Within r2SCAN, vacancy-ordered double perovskite rubidium hexachlorostannate is found to have a density of 3.177 g/cc, an average nearest-neighbor distance ⟨d$_{NN}$⟩ of 2.702 Å, a lattice parameter a of 10.16 Å and a first-shell ⟨d⟩ at the Cl site of 2.447 Å. In experiments on it, a = 10.12 Å (K2PtCl6 type (J11)).

PbBr4 (space group P-43m) was studied in rev-vdW-DF2, where its mean atomic volume equals 36.0 Å3/atom.

PdAuSn$_4$Sb$_4$ (space group C222) (uniaxial [010] strain of +2.4%) was studied in PBEsol, where its mean atomic volume equals 25.0 Å3/atom.

Within r2SCAN, calcite-type zinc carbonate (biaxial ε$_∥$ = +0.8%, (0001) plane) is found to have a static relative permittivity of 10.0. As measured, unstrained ZnCO3 (smithsonite, R-3c) has a static permittivity of 9.5.

Ba$_2$AgSb (space group Fm-3m) (biaxial ε$_∥$ = -0.5%, (110) plane) was studied in PBE+D3(BJ), where its strain-induced change in total energy equals 0.354 meV/atom and its direction-averaged in-plane stress σ$_{ip}$ (positive for tension) equals -0.329 GPa.

14H-silicon carbide (space group P3m1) (biaxial ε$_∥$ = -0.75%, (10-10) plane) was studied in GFN1-xTB (tight binding), where its strain-induced change in total energy equals 1.830 meV/atom and its direction-averaged in-plane stress σ$_{ip}$ (positive for tension) equals -3.480 GPa.

Within PBE, InGaSe$_2$ (space group I222) is found to have a density of 5.352 g/cc, an average nearest-neighbor distance ⟨d$_{NN}$⟩ of 2.701 Å, a lattice parameter a of 6.607 Å, a unit-cell parameter b of 7.978 Å, a cell length c of 8.063 Å and a mean distance d$_{avg}$ of the 2 nearest atoms from the Se site of 2.554 Å.

Within PW91, Hf2AgCd (space group P4mm) (+3% biaxial strain in the (001) plane) is found to have a computed band gap of 0.00 eV.

Within optB88-vdW, Sr$_2$TiRuO$_6$ (space group P4/mmm) (under an applied pressure of 6 GPa) is found to have a density of states within about 0.2 eV of the Fermi energy of 0.350 states/eV per atom.

Within PBEsol, Cd$_4$HgS$_5$ (space group Imm2) is found to have a computed direct gap E$_g$,dir of 0.634 eV.

IGZO (InGaZnO$_4$) (space group R3m) (uniaxial [0001] strain of -0.5%) was studied in PBEsol (remark: doubtful), where its hole effective mass (harmonic mean over directions) equals 1.015 mₑ.

Within PET-MAD-S 1.6 (machine-learned potential), Pd$_8$Pb$_3$Si (space group P-6m2) is found to have a mean atomic volume of 17.3 Å3/atom.

AgNi$_2$Al$_3$ (space group P2/m) was studied in PET-OMat-S (machine-learned potential), where its bulk elastic modulus equals 128 GPa.

Ge$_2$SiN$_4$ (space group Cc) (under an applied pressure of 16 GPa) was studied in PBEsol (remark: doubtful), where its hole effective mass (harmonic mean over directions) equals 1.263 mₑ.

Within PBEsol, HfCo$_2$PtSi$_4$ (space group Pm) is found to have a computed band gap of 0.00 eV.

Within r2SCAN, FeRuSe₂Te₂ (space group P2/m) (+1.5% biaxial strain parallel to (100)) (remark: doubtful) is found to have a lowest zone-center optical phonon frequency (negative if imaginary) of 113.6 cm-1.

Within PET-OMAD-S (machine-learned potential), Mg3Bi2 (space group Pn-3m) is found to have a mean atomic volume of 31.0 Å3/atom.

La4AgMnO8 (space group Cmmm) was studied in r2SCAN, where its magnetic moment equals 0.00 μB/atom.

Within SevenNet-0 (machine-learned potential), MgZnO$_2$ (space group P-4m2) is found to have a lowest zone-center optical phonon frequency (negative if imaginary) of 181.0 cm-1.

Ba2LaMnO5 (space group P21) was studied in PBE+U, where its mean atomic volume equals 18.8 Å3/atom.

cubic perovskite calcium stannate was studied in PBE, where its mean atomic volume equals 13.4 Å3/atom. Measurements on it find a volume of 12.28 Å³/atom (diffraction).

tungsten trioxide (WO$_3$) (space group Pm-3m) (biaxial ε$_∥$ = +0.8%, (001) plane) was studied in GW (G0W0 from LDA), where its computed direct gap E$_g$,dir equals 2.309 eV. Experiment gives unstrained WO3 (P21/c) a smallest direct gap of 3.5 eV (direct optical gap, photoelectrochemical).

Within LDA, AuMnSb (space group P4/nmm) is found to have a density of states within about 0.2 eV of the Fermi energy of 0.647 states/eV per atom, a spin polarization around the Fermi energy of -25.42 % and a largest on-site spin moment of 3.218 μB. When AuMnSb (F-43m) is measured, the ordered moment is 4.2 μB (for Mn).

Within Stillinger-Weber (force field), Zn$_5$S$_3$Se$_2$ (space group Cm) (uniaxial [001] strain of +3%) is found to have a mean atomic volume of 21.3 Å3/atom.